Crystal  Symmetry  Functional  Volume [Å3/atom]  lab value
hcp Mg  P63/mmc  PET-OMAD-S (machine-learned potential)  22.4  volume = 23.79 Å³/atom (diffraction)